Calculations on ErCmS$_{3}$ (#63) with DFT (r2SCAN) yield a volume per atom of 23.0 A^3/atom.

With r²SCAN+rVV10, we obtain for Br$_{6}$In$_{2}$LaNa (#146) a volume per atom of 35.2 A^3/atom.

With r²SCAN+rVV10, we obtain for C$_{14}$H$_{9}$Cl$_{2}$NO$_{5}$ (#2) a volume per atom of 11.0 A^3/atom.

Calculations on Ca3Pd3Ga8 (C2/m) with DFT (r2SCAN) yield a volume per atom of 18.4 A^3/atom.

Calculations on Ca$_{2}$Ge$_{4}$Pt$_{3}$Ta (#115) with DFT (r2SCAN) yield a volume per atom of 19.1 A^3/atom.

Calculations on Co$_{2}$GaNb (#225) with DFT (r2SCAN) yield a volume per atom of 13.0 A^3/atom. Experimentally, it has a volume of 13.17 Å³/atom (diffraction).

With DFT (r2SCAN), we obtain for C$_{2}$GaMo$_{4}$Si (#187) a volume per atom of 13.1 A^3/atom.

With DFT (r2SCAN), we obtain for Hf$_{8}$Ni$_{21}$ (#2) a volume per atom of 13.0 A^3/atom.